Simulation summary

| compound | space group | case | functional | remark | result | expt. |
|---|---|---|---|---|---|---|
| VPtSe₄ | No. 12 | - | PBEsol+SOC | - | average DOS within approximately ±0.2 eV of the Fermi level 0.431 states/eV per atom; maximum atom-resolved spin moment 1.325 μ_B; maximum absolute site-resolved orbital moment m_orb 0.035 μ_B | - |
| ordered Sn₀.₂₅Ge₀.₂₅Si₀.₅O₂ | No. 6 | - | DFT-PBEsol | - | E_form -2.2 eV/atom | - |
| NbNi₂Al | No. 123 | - | PET-OMat-S (machine-learned potential) | - | average volume per atom 13 A^3/atom | - |
| Ta₃WTi₂C₆ | No. 164 | -0.5% uniaxial strain along [11-20] | DFT-PBEsol | - | average volume per atom 10 A^3/atom | - |
| RbPbCl₃ | No. 167 | - | DFT-PBEsol | - | calculated minimum direct energy gap 2.339 eV | - |
| Se₃Te₂ | No. 9 | - | r²SCAN+D3(BJ) | - | hole eff. mass (directional harmonic avg.) 0.864 m₀ | - |
| Fe₂S₃N | No. 9 | - | r²SCAN+rVV10 | - | average DOS within approximately ±0.4 eV of the Fermi level 0.183 states/eV per atom; degree of spin polarisation around E_F -65.03 %; maximum atom-resolved spin moment 0.474 μ_B; energy relative to the Pm ordering -24.60 meV per atom | - |
| Nb₅Ag | No. 65 | -1.6% uniaxial strain along [001] | DFT-PBEsol | - | average DOS within approximately ±0.2 eV of the Fermi level 0.942 states/eV per atom; energy relative to the unstrained structure 2.308 meV per atom; uniaxial stress σ (positive in tension) -2.741 GPa | - |
| Cd6BeS3Te4 | R3m | at 2 GPa | DFT-HSE06 | - | volume change -3.726 % | - |
| NaScS2 | R-3m | +3% uniaxial strain along [11-20], other dimensions held | DD-r²SCANH | - | calculated bandgap energy 3.1 eV | - |
| ZnRhTe | F-43m | - | vdW-DF2 | - | mean Fermi speed 5.198 10⁵ m/s | - |
| Ta₂IrAl₃ | No. 194 | - | DFT-PBEsol | - | average volume per atom 15 A^3/atom | - |
| Fe₂NiZnC | No. 123 | spins 120° spiral | DFT-PBEsol | - | calculated bandgap energy 0.0 eV | - |
| BaNbP₂ | No. 166 | - | r²SCAN+SOC | - | E_form -0.9 eV/atom | - |
| ordered Cd₀.₁₂₅Mg₀.₈₇₅S₀.₆₂₅Se₀.₃₇₅ | No. 156 | - | SevenNet-0 (machine-learned potential) | - | minimum optical phonon frequency ω_min at the Γ point (imaginary modes negative) 25.31 1/cm | - |
| AgScF₄ | No. 123 | - | DFT-PBEsol | - | average volume per atom 13 A^3/atom | - |
| wurtzite MgTe | - | +1.8% shear strain between [1-100] and [11-20] | DFT-r2SCAN | - | calculated bandgap energy 3.1 eV | unstrained MgTe (β, wurtzite, P63mc): band gap 3.49 eV (direct) |
| AgZnSbO₄ | No. 82 | - | SevenNet-0 (machine-learned potential) | - | average volume per atom 17 A^3/atom | - |
| Ag₂SiSeTe₂ | No. 36 | -1.6% biaxial strain in the (100) plane | DFT-r2SCAN | - | maximum distance from Si to its first-shell neighbors 2.472 Å; strain perpendicular to the (100) plane 1.955 % | - |
| La₃Mg₄Y | No. 123 | - | WC | - | stiffness matrix element C44 40.97 GPa; Poisson's ratio from the Hill-averaged bulk and shear moduli 0.258 | - |
| Li₅AgSe₄ | No. 12 | - | PBEsol+D3 | - | E_form -0.8 eV/atom | - |
| Li₂BaCd₂Ge₂ | No. 166 | -2% uniaxial strain along [1-100] | CHGNet 0.3.0 (machine-learned potential) | - | energy relative to the unstrained structure 0.453 meV per atom; uniaxial stress σ (positive in tension) -0.290 GPa | - |
| K2HgSnS4 | C2 | - | rSCAN | doubtful: it includes the strain energy of another functional's geometry | E_form -0.9 eV/atom | - |
| C₆H₁₂N₂O₄ | No. 2 | - | r²SCAN+D3(BJ) | - | calculated minimum direct energy gap 3.458 eV | - |
| ZnO | - | - | DFT-r2SCAN | - | electron band mass 0.19 m₀ | electron mass 0.24 mₑ |
| CrRh₂Te₄ | No. 12 | -2% biaxial strain in the (100) plane | PBEsol+DMFT | - | long-time d-shell moment in the paramagnet (maximum over sites) 3.289 μ_B; maximum instantaneous local moment of a d shell 3.539 μ_B | - |
| Ba5Ga5Cd | P-6m2 | - | DFT-PBEsol | - | E_form -0.4 eV/atom | - |
| RuPtAl₂ | No. 123 | - | PET-OMat-S (machine-learned potential) | - | minimum optical phonon frequency ω_min at the Γ point (imaginary modes negative) 131.2 1/cm | - |
| CeV₂ | No. 191 | - | DFT-r2SCAN | - | average DOS within approximately ±0.2 eV of the Fermi level 1.746 states/eV per atom; mean Fermi speed 2.335 10⁵ m/s; stiffness matrix element C11 143.5 GPa; stiffness matrix element C12 101.8 GPa; stiffness matrix element C13 65.31 GPa; stiffness matrix element C33 105.2 GPa | - |
| Ti2Co3Al | P4/mmm | -0.75% biaxial strain in the (001) plane | DFT-PBEsol | - | energy relative to the unstrained structure 1.550 meV per atom; average in-plane stress (σ_xx + σ_yy)/2 (tensile > 0) -2.018 GPa | - |
| Fe₃IrN | No. 221 | - | DFT-PBEsol | - | a-axis lattice constant 3.767 Å; density ρ 11.61 g/cm3; mean nearest-neighbour distance 2.040 Å | - |
| Rb₃TaS₄ | No. 217 | - | optB86b-vdW | - | electron band mass 0.90 m₀ | - |